First-principles data

Compound; Space group; Case; Theory; Remark; Result; experimental value
ZrI3; No. 59; -; HSE06, corrected for spin-orbit coupling; -; heat of formation -1.13 eV atom⁻¹; ZrI3 (phase not stated): formation enthalpy = -397.48 kJ/mol (298 K)
InAgCs2Cl6 double perovskite; No. 225; -; r²SCAN+rVV10; -; theoretical bandgap 1.54 eV; -
CrNaSi2O6 pyroxene; -; -; optB88-vdW; in its own antiferromagnetic order; net magnetic moment μ 0.00 μB per atom; -
perovskite CoKF3; No. 221; -; MS2; -; mean atomic volume 13.4 Å^3/atom; volume = 13.49 Å³/atom (diffraction)
MAX-phase GaTi2N; -; -; MS2; -; bulk elastic modulus 174 GPa; bulk modulus = 189 GPa (hexagonal, fit to compression data up to about 50 GPa)
rock-salt NaCl; Fm-3m; -; rev-vdW-DF2; -; heat of formation -1.98 eV atom⁻¹; formation enthalpy = -411.3 kJ/mol (cubic, 298 K)
Ba5Nb4O15; P-3m1; -; DFT-HSE06; -; theoretical minimum vertical gap between the valence and conduction bands 4.27 eV; smallest direct gap = 3.9 eV (powder, diffuse reflectance)
InLa4SbS9; No. 92; -; PBE0; -; "unit-cell edge length a 10.350 Å; cell length c 28.297 Å"; a = 10.273, c = 28.312 Å (293 K, diffraction)
Mn3Sn; P63/mmc; -; DFT-PBEsol; -; heat of formation 0.16 eV atom⁻¹; -
VMgLiO4; No. 63; -; BLYP; of the electrons alone, at long wavelengths; "optical index n 1.87; birefringence 0.0240"; -
cubic NaClO3; -; -; DFT-r2SCAN; -; "stiffness matrix element C33 60.7 GPa; stiffness matrix element C44 13.4 GPa; stiffness matrix element C66 13.4 GPa"; C44 = 11.6 GPa (cubic, single crystal, 298 K)
α-CuN3; -; structure relaxed at the r²SCAN level; an optimally tuned hybrid with spin-orbit coupling; -; theoretical minimum vertical gap between the valence and conduction bands 2.96 eV; band gap = 4.17 eV